Task: estimate the mBEEF result for HfPd$_6$Al [#65] (ordered Cmmm structure) (remark: doubtful: it includes the strain energy of another functional's geometry).
Answer: ΔE relative to the P4/mmm configuration 14.43 meV/atom

Q: What does MACE-MPA-0 (machine-learned potential) give for Co$_2$PdSi$_2$ [#127] (biaxially strained by -2.4% in the (100) plane)?
A: The V/N is 11.4 Å3/atom.

Q: What does AM05+U give for CuFeO$_2$ [#194] (magnetic moments in a 90° spiral) (remark: doubtful: it relaxed to a cell whose proportions differ from the given one's by over 8%)?
A: The largest local spin magnetic moment μ$_{spin}$ is 4.363 μB and the energy referenced to the calculation started from parallel spins is -4.037 meV per Fe atom.
Experimentally, CuFeO2 (R-3m) has an ordered moment of 4.4 μB (for Fe, by neutron diffraction).

Task: estimate the HSE06 result for Sc$_4$RuIr [#97] (pressurized to 4 GPa).
Answer: computed bandgap energy 0.00 eV